## hexagonal diamond Si
GGA-PBE results
volume: 20.5 Å³/atom
experiment: Si (Fd-3m): volume = 20.02 Å³/atom (300 K, diffraction)

## L10 CuNi
r²SCAN results
volume: 10.9 Å³/atom

## Si5C3 (space group Cm)
Tersoff (force field) results
volume: 12.5 Å³/atom

## WMoO$_{6}$ (space group Pm)
rVV10 results
volume: 12.9 Å³/atom